Computed values

Ba1 O6 Po1 Ra2 (Fm-3m) was studied in r²SCAN, where its volume per atom equals 18.8 Å3/atom.
Fe2 O3 (C2/m) was studied in r2SCAN+U, where its volume per atom equals 11.0 Å3/atom. When Fe2 O3 (R-3c) is measured, the volume is 10.06 Å³/atom (diffraction).
Ba2AlTaO6 (Fm-3m) was studied in r²SCAN, where its volume per atom equals 12.7 Å3/atom.
Ag1 C1 N1 O1 (Cmcm) was studied in r2SCAN+D4, where its volume per atom equals 14.8 Å3/atom.
Within r2SCANh, Co1 F3 (Ibam) is found to have a volume per atom of 13.2 Å3/atom. As measured, Co1 F3 (R-3c) has a volume of 12.09 Å³/atom (diffraction).
Within r2SCAN+D4, POCl3 (Pnma) is found to have a volume per atom of 25.7 Å3/atom.
Co4 Cu3 K1 O12 (Im-3) was studied in r²SCAN, where its volume per atom equals 8.9 Å3/atom.
Within r2SCAN+rVV10, Br2 La3 N1 O2 (P3m1) is found to have a volume per atom of 22.6 Å3/atom.
Within r2SCAN+rVV10, WF3 (P63/mcm) is found to have a volume per atom of 14.0 Å3/atom.
thortveitite-type Mn2As2O7 was studied in r2SCAN+U+rVV10, where its volume per atom equals 12.6 Å3/atom. Experimentally, Mn2As2O7 (C2/m) has a volume of 12.57 Å³/atom (295 K, diffraction).
Within GGA-PBE, Be1 C1 N2 (Pna21) is found to have a volume per atom of 6.2 Å3/atom.
Br6 Cu2 Pt1 (P-31m) was studied in r2SCAN+rVV10, where its volume per atom equals 22.6 Å3/atom.
Within r²SCAN, C2 Ir1 La1 (P41) is found to have a volume per atom of 15.2 Å3/atom.
Within r2SCAN+U, Li2 Mn1 Ni1 O4 (P2/m) is found to have a volume per atom of 8.6 Å3/atom.
Within r²SCAN, Cs2HfF6 (C2/c) is found to have a volume per atom of 17.7 Å3/atom. Measurements on Cs2HfF6 (P-3m1) find a volume of 19.65 Å³/atom (diffraction).
Within PBE0, Cl1 Na1 is found to have a volume per atom of 22.5 Å3/atom. In experiments on Cl1 Na1 (Fm-3m), the volume is 22.43 Å³/atom (298 K, diffraction).
Bi1 K2 O6 Ta1 (Cmmm) was studied in r²SCAN, where its volume per atom equals 13.5 Å3/atom.
Within GGA-PBE, Cu1 O3 Pt1 (Cmmm) is found to have a volume per atom of 11.7 Å3/atom.
Sr3Si5 (P-62m) was studied in GGA-PBE, where its volume per atom equals 25.5 Å3/atom.
Within HSEsol, Al1 Cs1 I4 (Pnma) is found to have a volume per atom of 47.1 Å3/atom.
Mg1 S3 Zn2 (Cmc21) was studied in r²SCAN, where its volume per atom equals 20.6 Å3/atom.
Na1 Pt2 Zn3 (P6/mmm) was studied in r²SCAN, where its volume per atom equals 17.2 Å3/atom.
Within GGA-PBE, Ta4WGe3B (Cmcm) is found to have a volume per atom of 15.3 Å3/atom.
Within r²SCAN, NaCuMgTe2 (R3m) is found to have a volume per atom of 27.7 Å3/atom.
Within r²SCAN, B1 C3 N3 Rh1 (Imma) (no spin) is found to have a volume per atom of 11.1 Å3/atom.
Within r²SCAN, In1 Na1 Sn3 (P2/m) is found to have a volume per atom of 32.7 Å3/atom.
Na1 P1 Sn1 (P63mc) was studied in HSE, where its volume per atom equals 26.3 Å3/atom.
Within GGA-PBE, Ba2 Eu1 I6 (R-3) is found to have a volume per atom of 56.2 Å3/atom.
Within r²SCAN, Hg1 O2 Tl1 (C2) is found to have a volume per atom of 16.8 Å3/atom.
Within r2SCAN+U, F3 Fe1 (R32) is found to have a volume per atom of 13.4 Å3/atom. As measured, F3 Fe1 (R-3c) has a volume of 12.98 Å³/atom (diffraction).
Within r²SCAN, CsSrF3 (R-3c) is found to have a volume per atom of 21.4 Å3/atom.
Mn5 O15 Pb2 Sr3 (R-3m) was studied in r2SCAN+U, where its volume per atom equals 11.7 Å3/atom.